Calculated properties

compound & symmetry & experimental value & method & Eg^dir (evGW₀) [eV] \\
\hline
Zn2VN3 & Cmc21 & Zn2VN3 (alloy, P63mc): band gap = 2.15 eV (film, optical transmittance edge) & evGW0 from r2SCAN & 2.90 \\
chalcopyrite NaPN2 & I-42d, no. 122 & - & evGW0 from r2SCAN & 7.50 \\
beta-SnS & Cmcm & SnS (orthorhombic, Pnma): smallest direct gap = 1.3 eV (approximate) & evGW0 from PBE & 1.13 \\
Ge2Sb2Se3S2 & P-3m1, no. 164 & - & evGW0 from r2SCAN & 0.92 \\